First-principles data

| Crystal | Space group | Case | Method | Remark | Highest-frequency Γ mode without LO–TO splitting [cm^-1] | experiment |
|---|---|---|---|---|---|---|
| Co2Cu intermetallic | I4/mcm, no. 140 | - | EAM (force field) | without LO-TO splitting | 391 | - |
| Cs2BaTiS4 (cesium barium titanium sulfide) | P-3m1, no. 164 | - | PET-OMat-S (machine-learned potential) | without LO-TO splitting | 247 | - |
| Ba2ZrTiO6 (barium zirconium titanium oxide) | P4mm, no. 99 | - | PBEsol | without LO-TO splitting | 747 | - |
| TiWCu2 intermetallic | P4mm, no. 99 | - | EAM (force field) | doubtful: it relaxed to a cell whose proportions differ from the given one's by over 8%; without LO-TO splitting | 260 | - |
| BiSb3Se3Te3 | R3m, no. 160 | - | MACE-MPA-0+D3(BJ) (machine-learned potential) | without LO-TO splitting | 186 | - |
| PtS2 (platinum sulfide) | - | sheet | PET-MAD-S 1.6+D3(BJ) (machine-learned potential) | without LO-TO splitting | 322 | - |
| GeSi5C5Sn | R3, no. 146 | under biaxial strain of -2% in the (0001) plane | PBE | without LO-TO splitting | 818 | - |
| CuPt-ordered GaAlAs2 | - | - | GFN1-xTB (tight binding) | without LO-TO splitting | 322 | - |
| Sn2GeSiO8 | P3m1, no. 156 | - | rigid-ion Morse (force field) | without LO-TO splitting | 1067 | - |
| SnOS | P4/nmm | - | WC | without LO-TO splitting | 586 | - |
| cubic PbTiO3 | - | - | PBE | without LO-TO splitting | 464 | PbTiO3 (tetragonal perovskite, P4mm): highest zone-centre phonon = 626.8 cm⁻¹ (ceramic, 300 K, unpolarised Raman) |
| MnCoNiAl | P4mm | - | SevenNet-l3i5 (machine-learned potential) | without LO-TO splitting | 354 | - |
| In2NP | P-4m2, no. 115 | - | PBE+D3(BJ) | without LO-TO splitting | 431 | - |
| Nb3VC2 (niobium vanadium carbide) | P3m1, no. 156 | - | PBE | without LO-TO splitting | 626 | - |
| SnSe | - | sheet | PBEsol | without LO-TO splitting | 199 | - |
| 2H-NbS2 | P63/mmc, no. 194 | - | rev-vdW-DF2 | without LO-TO splitting | 388 | NbS2 (3-layer polytype, R3m): highest zone-centre phonon = 450 cm⁻¹ (Raman spectroscopy) |